SrZrO3 (Pnma), +2% biaxial strain in the (100) plane by r2SCAN meta-GGA => V/N 14.2 Å³ per atom [measured: unstrained SrZrO3 (Pnma): volume = 13.79 Å³/atom (diffraction)]
Nb₂Ir₂In (P4/mbm) by r2SCAN meta-GGA => formation enthalpy -0.49 eV/atom